{"compound": "mullite-type Bi2Ga4O9", "method": "rev-vdW-DF2", "V/N [Å³/atom]": 13.3, "expt.": "volume = 12.95 Å³/atom (300 K, diffraction)"}
{"compound": "cerussite (lead carbonate)", "space_group": "Pnma", "method": "r²SCANh", "V/N [Å³/atom]": 13.4, "expt.": "volume = 13.54 Å³/atom (diffraction)"}